Simulation summary

K2SeBr3Cl3 in R-3m by HSEsol => calculated band gap 2.64 eV
GaAlO3(11-20) slab in R3c, 7.3 Å thin film by SevenNet-l3i5 (machine-learned potential) => surface energy 1.48 J/m2
SnGe3O8 in Pmmm by MACE-MPA-0 (machine-learned potential) => average volume per atom 10.5 Å³/atom
InGa3Al2P6 in Pmm2, neutral In antisite on the Ga site (In(Ga)) (site 2 of 2), 24-site supercell by HSE06@PBE => calculated largest energy gap near the Fermi level 2.125 eV, calculated gap between the highest occupied and lowest unoccupied levels 2.125 eV
2H-SnS2 in P-3m1, atomically thin sheet, layer count 4 by optB86b-vdW => directional harmonic mean hole mass ⟨1/mh*⟩⁻¹ 1.877 m_0
K2PtC2 in P-3m1, Au on the Pt site (Au(Pt)), site fraction 1/6 by r²SCAN (remark: doubtful) => substitution energy E_sub 1.04 eV
CoFe, (110)-oriented slab, ~12 Å thick, outermost Fe replaced by Ru by PBE => WF 4.87 eV
ZrPtSi(1 1 0) slab in F-43m, 6.5 Å thin film by LDA => WF 3.83 eV
Al4P3As in R3m, Ge on the Al site (Ge(Al)) (site 3 of 4), site fraction 1/16 by PBE => lattice parameter a 3.939 Å, c-axis length 38.48 Å, doped-site bond distance d_avg, averaged over the 4 nearest neighbours 2.438 Å, relative change in volume per atom 0.193 %
WZ AlAs, neutral Al monovacancy (V(Al)), 72-site supercell by HSEsol => calculated largest energy gap near the Fermi level 1.314 eV, max. atomic spin moment ms 0.301 Bohr magnetons [lab value: undoped AlAs (F-43m): band gap = 2.17 eV (298 K)]
Ti3O5 in Cmcm, (001) surface, 14.6 Å film by LDA => mean density of states in a window of roughly ±0.2 eV centred on EF 0.483 states/eV per atom
MgSbSe3 in R-3 by PET-MAD-S 1.6+D3(BJ) (machine-learned potential) (remark: without LO-TO splitting) => ω_max(Γ) 264 cm-1
BaPbTi2O6 in P4mm, neutral Pb self-interstitial (Pb(i)), 30-site supercell by PBEsol => maximum host-atom displacement 0.984 Å
ZrCo6Ge6(10-11) slab in P6/mmm, 7.6 Å thin film by PBE => mean nearest-neighbour (NN) spacing 2.419 Å, distance between the top and bottom atomic planes of the slab 6.459 Å, shortest interatomic distance 2.313 Å
AuAg in P-6m2 by SevenNet-0 (machine-learned potential) => enthalpy of formation -0.04 eV/atom [lab value: Ag0.5Au0.5 (alloy, Fm-3m): formation enthalpy = -0.95 kcal/mol (solid solution)]
CuGaO2, sheet by PW91 => mean density of states in a window of roughly ±0.4 eV centred on EF 0.296 states/eV per atom
Ti2TaNbV2N6 in C2 by r²SCAN => mean density of states in a window of roughly ±0.4 eV centred on EF 0.528 states/eV per atom, mixing energy relative to TiNbVN3 and TiTaVN3 in the Imm2 structure -2.324 meV/atom
Li3GdAg4 in Im-3m by PET-OMat-S (machine-learned potential) => Voigt–Reuss–Hill shear modulus 15.28 GPa, Young's modulus E in the Hill approximation 40.85 GPa, ω_max(Γ) of the simulation cell 298.6 cm-1, Poisson's ratio (Hill) 0.336
MnVN2(11-20) slab in R-3m, 7.2 Å thin film by revPBE => WF 3.77 eV
β-GaTe, atomically thin sheet, layer count 1 by HSE06@PBE => calculated direct band gap 2.519 eV [lab value: GaTe (P63/mmc): smallest direct gap = 1.45 eV (film, optical transmission)]
Mg4ZnO5(0 1 0) slab in Immm, 8.4 Å thin film by PBEsol => electron affinity (EA) 2.18 eV
CoNiSi4 in R-3m, neutral Si-on-Ni antisite, 24-atom cell, from the pure elements by revTPSS (remark: doubtful: it includes the strain energy of another functional's geometry) => energy of formation 3.02 eV
LaIn2N3 in P-3m1, neutral N interstitial, 24-atom cell, from the pure elements by r²SCAN+D4 (remark: doubtful: it includes the strain energy of another functional's geometry) => energy of formation 2.55 eV
TaNbWP3 in P3m1, neutral W monovacancy (V(W)), supercell size: 24 atoms, reference: pure elements by PBE => energy of formation 2.60 eV